[PBEsol] MgSc6Cu5 (Cmmm), neutral Cu vacancy (site 3 of 3), 36-atom cell, from the pure elements: formation energy E_f = 1.2 eV
[LDA] Ga-III (I4/mmm), (110) surface, 18.0 Å film: density of states N(E) averaged over approximately EF ± 0.2 eV = 0.405 states/eV per atom
[CHGNet 0.3.0 (machine-learned potential)] CsAg3Se2 (C2/m): average volume per atom = 27 Å³ per atom; vs experiment: volume = 26.02 Å³/atom (diffraction)
[HSE12s] epsilon-dititanium nitride (P42/mnm), substitutional cerium on the titanium site, 25% Ce: density of states N(E) averaged over approximately EF ± 0.4 eV = 0.540 states/eV per atom
[HSE06] Pt3TeS4Se, neutral tellurium-on-selenium antisite in a sheet, 36-atom cell (remark: doubtful): ionization energy = 5.8 eV
[HSE06] SrLa2SnO6 (R-3), substitutional barium on the strontium site, 1 in 4 (remark: doubtful: it includes the strain energy of another functional's geometry): substitution energy = 0.9 eV
[PBEsol] CdAlSbS(11-20) (R3m), 8.5 Å film: ionization energy = 5.3 eV
[mBEEF] SrLaAuSTe2 (Cmcm): calculated largest gap near EF = 1.021 eV, calculated HOMO-LUMO gap = 1.021 eV
[r2SCAN+rVV10] SrCu3 (R-3m): density of states N(E) averaged over approximately EF ± 0.4 eV = 0.377 states/eV per atom
[SCAN] 2H-zinc monosulfide: calculated largest gap near EF = 2.762 eV, calculated HOMO-LUMO gap = 2.762 eV; vs experiment: band gap = 3.91 eV (2H, 2 K, gap at Gamma)
[rev-vdW-DF2] TiPtS4 (P-3m1), neutral sulfur monovacancy (site 1 of 4), 36-atom cell, from the pure elements (remark: doubtful: it includes the strain energy of another functional's geometry): formation energy E_f = 2.4 eV
[HSE06] MgB2C2(001) (Pnnm), 8.3 Å film: surface energy σ = 2.7 J/m2